DFT results

The (001) surface of Ca2RhN2 (space group I4/mmm) (6.1 Å film) was studied in optB88-vdW, where its density of states within about 0.2 eV of the Fermi energy equals 0.925 states/eV per atom.
Arsenic replacing germanium (As_Ge) (site 1 of 3) in ordered Sn0.125Ge0.875 (space group R3, #146) (1 in 28) was studied in r²SCAN, where its length of lattice vector a equals 10.19 Å, its unit-cell edge length c equals 5.993 Å, its mean distance between the dopant and its 4 nearest neighbours equals 2.559 Å and its volume change per atom equals 0.273 %.
Within r²SCAN+rVV10, the (100) surface of Ba2CrO3F (space group P4/nmm) (9.8 Å film) (remark: doubtful: it includes the strain energy of another functional's geometry) is found to have a surface energy of 1.1 J/m2.
RhCoAs2S2 (space group P2_1, #4) was studied in DSH, where its optical absorption threshold at 10 per micron equals 2.319 eV, its reflectance at 589 nm equals 43.65 %, its n at 589 nm equals 4.894, its extinction coefficient κ (λ = 589 nm) equals 0.031, its n at 193 nm equals 1.828 and its extinction coefficient κ (λ = 193 nm) equals 2.782.
Pt3Li4Si (space group R32, #155) was studied in LDA, where its density of states within about 0.4 eV of the Fermi energy equals 0.257 states/eV per atom.
A (100) slab of NiPdPtCo (space group I-4m2, #119) (3.8 Å film) was studied in HSE06 (remark: doubtful: it includes the strain energy of another functional's geometry), where its surface energy equals 1.7 J/m2.
Germanium replacing aluminum (Ge_Al) (site 1 of 2) in Al2InP3 (space group R3, #146) (1 in 16) was studied in LDA (remark: doubtful), where its total magnetic moment per cell equals 0.244 Bohr magnetons and its largest atomic spin magnetic moment equals 0.051 Bohr magnetons.
Within mBEEF, Pb substituting for Ag in Ca2AgAl7 (space group P4mm) (1 in 4) (remark: doubtful: it includes the strain energy of another functional's geometry) is found to have a substitutional energy of 1.0 eV.
Pd substituting for Ag in Sr4Ag (space group R-3m) (1 in 7) was studied in PET-OMAD-S (machine-learned potential), where its substitutional energy equals -1.0 eV.
Pb substituting for Zn in Zn2SiO4 (space group I-42d) (1 in 8) was studied in r²SCAN, where its substitutional energy equals 1.8 eV.
Zinc replacing nickel (Zn_Ni) in Ni2ZrSi2 (space group I4/mmm, #139) (1 in 10) was studied in HSE06 (remark: doubtful: it includes the strain energy of another functional's geometry), where its substitutional energy equals 1.2 eV.
Within SevenNet-0 (machine-learned potential), gallium replacing tin (Ga_Sn) in SnRbCsI6 (space group F-43m, #216) (1 in 4) is found to have a substitutional energy of 0.3 eV.
Within WC, Mg6In2Ga (space group P-62m) (remark: doubtful) is found to have a density of states within about 0.4 eV of the Fermi energy of 0.314 states/eV per atom.
Within r²SCAN, the (010) surface of Zr8N2O (space group C2/m) (3.8 Å film) is found to have a nearest-neighbor distance averaged over all atoms of 2.122 Å, a slab thickness between the outermost nuclei of 3.035 Å and a minimum distance between any two atoms of 2.076 Å.
Within PBEsol, IrZr3Hf3Sb2 (space group P31m, #157) is found to have a density of states within about 0.4 eV of the Fermi energy of 0.738 states/eV per atom.
The (11-20) surface of Sc5C (space group R-3m) (6.5 Å film) was studied in HSE06, where its electron work function equals 3.0 eV.
Within r²SCAN+rVV10, chromium replacing vanadium (Cr_V) (6-fold site) in V2Mo2STe7 (space group P3m1, #156) (1 in 6) (remark: doubtful: it includes the strain energy of another functional's geometry) is found to have a substitutional energy of 0.8 eV.
Manganese replacing iron (Mn_Fe) in D019 Fe3Ge (1 in 18) was studied in PBEsol, where its density of states within about 0.4 eV of the Fermi energy equals 0.884 states/eV per atom, its spin polarization P close to the Fermi level equals -14.69 %, its total magnetic moment per cell equals 36.39 Bohr magnetons and its largest atomic spin magnetic moment equals 2.143 Bohr magnetons.
Within PBEsol, a (001) slab of scheelite-type MoCaO4 (11.3 Å film) is found to have an electron affinity (EA) of 4.1 eV.
Within LDA, a (0001)-cut slab of HfSi2 (about 11 Å thick) is found to have a density of states within about 0.2 eV of the Fermi energy of 0.369 states/eV per atom.
Nickel replacing cobalt (Ni_Co) in Pt4Co (space group I4/mmm, #139) (1 in 5) was studied in HSE06, where its density of states within about 0.4 eV of the Fermi energy equals 0.628 states/eV per atom, its spin polarization P close to the Fermi level equals -19.89 %, its total magnetic moment per cell equals 15.19 Bohr magnetons and its largest atomic spin magnetic moment equals 2.392 Bohr magnetons.
A neutral missing antimony atom (v_Sb) (site 4 of 4) in a sheet of Sb4SSeTe4 (20-atom cell) was studied in revTPSS (remark: doubtful), where its electron work function equals 5.2 eV.
RhKTe2 (space group R3m, #160) was studied in r²SCAN, where its G_VRH equals 24.42 GPa, its Hill-averaged Young's modulus equals 62.19 GPa, its c11 equals 96.84 GPa, its c12 equals 35.34 GPa and its c13 equals 25.54 GPa.
Within OFR2, a neutral Mg-on-Al antisite in CaMgAl (space group C2/m) (36-atom cell) is found to have a density of states within about 0.4 eV of the Fermi energy of 0.560 states/eV per atom.
Within HISS, LaY2BiTe2 (space group C2/m) is found to have a volume per atom of 31 Å3/atom.
PbCs2Cl2I2 (space group I4/mmm, #139) was studied in DD-r²SCANH, where its calculated VBM–CBM gap equals 4.3 eV. In experiments on PbCs2Cl2I2 (I4/mmm), the optical gap is 3.04 eV.
The (010) surface of ZrTiPt2Si2 (space group Pmc21) (22.3 Å film) was studied in r²SCAN+SOC (remark: doubtful: it includes the strain energy of another functional's geometry), where its surface energy equals 2.4 J/m2.
Within PBEsol, a (100) slab of SnNiRhLaSb (space group P4/nmm, #129) (8.8 Å film) is found to have a surface energy of 1.2 J/m2.
Al5Cu2Co2Ru (space group Amm2, #38) was studied in r²SCAN, where its net magnetic moment μ equals 0.2 Bohr magnetons per atom.
Within HSE03, a neutral Ta vacancy in TaNbO5 (space group Pm) (28-atom cell) is found to have a calculated ε(lowest unoccupied) − ε(highest occupied) of 0.185 eV, a total magnetic moment per cell of 5 Bohr magnetons and a largest atomic spin magnetic moment of 0.916 Bohr magnetons.
Within PBEsol, the (010) surface of CoPt6Ni5 (space group Cmmm) (11.4 Å film) is found to have a nearest-neighbor distance averaged over all atoms of 2.564 Å, a slab thickness between the outermost nuclei of 9.425 Å and a minimum distance between any two atoms of 2.527 Å.
Within HSE06, platinum replacing nickel (Pt_Ni) (site 1 of 3) in SnNi7 (space group P-6m2, #187) (1 in 21) (remark: doubtful) is found to have a substitutional energy of -0.5 eV.